Simulation summary

We ran EAM (force field) on the hcp iron(10-10) surface [P63/mmc] (4.3 Å slab) (remark: doubtful: this method may have relaxed the cell to another structure than the given one) and found that its surface energy σ is 1.40 J/m2. As measured, Fe (phase not stated) has a mean surface energy of 2.1 J/m² (generally measured just below melting point).
We ran DFT (LDA) on the (100) surface of MnCoAs [Pmm2] (5.3 Å film) and found that its WF is 4.27 eV.
When the Ni2PdSb4(001) surface [C2/m] (10.6 Å slab) is calculated with PET-OMat-S (machine-learned potential), the surface energy σ is 0.43 J/m2.
When a nanosheet of Al5GaSe3S3 is calculated with DFT (r2SCAN) (remark: doubtful), the electron affinity χ is 3.72 eV.
When the MgHg4Te5(100) surface [I-4m2] (9.2 Å slab) is calculated with DFT (PBE), the VBM depth below vacuum is 5.09 eV.
We ran PET-OMat-S (machine-learned potential) on the (11-20) face of niccolite (nickel arsenide) (7.2 Å slab) and found that its surface energy σ is 0.97 J/m2.
When the chalcopyrite copper indium diselenide(110) surface (8.3 Å slab) is calculated with DFT (PBEsol), the VBM depth below vacuum is 5.08 eV. In experiments on CuInSe2 (I-42d), the ionisation energy is 5.65 eV (single crystal, (011) face, photoelectron spectroscopy).
We ran DFT (LDA) on substitutional Cl on the C site (Cl_C) (site 2 of 2) in Zr2CN [P-3m1] (site fraction 1/9) (remark: doubtful: it includes the strain energy of another functional's geometry) and found that its ΔE_sub is -0.31 eV.
When the beta-silicon nitride(0001) surface [P63/m] (7.3 Å slab) is calculated with MS2 (remark: doubtful: it includes the strain energy of another functional's geometry), the surface energy σ is 2.98 J/m2. Experimentally, Si3N4 (phase not stated) has a mean surface energy of 1.8 J/m² (clean powder).
We ran DFT (r2SCAN) on the tetragonal tungsten trioxide(100) surface [P4/ncc] (5.3 Å slab) (remark: doubtful: it includes the strain energy of another functional's geometry) and found that its surface energy σ is 0.95 J/m2.
When a neutral O self-interstitial (O_i) in α-cristobalite silica (Si-rich environment, 24 atoms per supercell) is calculated with DFT (PBE) (remark: doubtful: it includes the strain energy of another functional's geometry), the E_form is 6.18 eV.
When the rock salt zirconium carbide(001) surface [Fm-3m] (9.4 Å slab) is calculated with DFT (PBEsol), the WF is 4.04 eV. In the lab, ZrC (Fm-3m) shows a work function of 3.8 eV.
When a nanosheet of MoSeTe [P63mc] (3 layers thick) is calculated with rev-vdW-DF2 (remark: doubtful: the gap is so narrow that the bands may be inverted), the electron effective mass m* is 0.65 mₑ.
When Ge (germanium) is calculated with DFT (PBEsol), the unit-cell edge length a is 5.671 Å, the crystallographic density Dx is 5.289 g/cm^3, the nearest-neighbor distance averaged over all atoms is 2.456 Å and the shortest distance between non-H atoms is 2.456 Å. Measurements on it find a = 5.66 Å (diamond, 300 K) and a density of 5.36 g/cm³ (298 K).
When Pb3Si5 [Pmm2] is calculated with DFT (PBEsol), the DOS near EF (about ±0.4 eV) is 0.274 states/eV per atom.
We ran DFT (PBE) on a neutral Sn-on-Si antisite (next to 1 Ge, 2 Si and 1 Sn) in SnGeSi6 [P-42m] (32-atom cell, from the pure elements) and found that its E_form is 0.38 eV.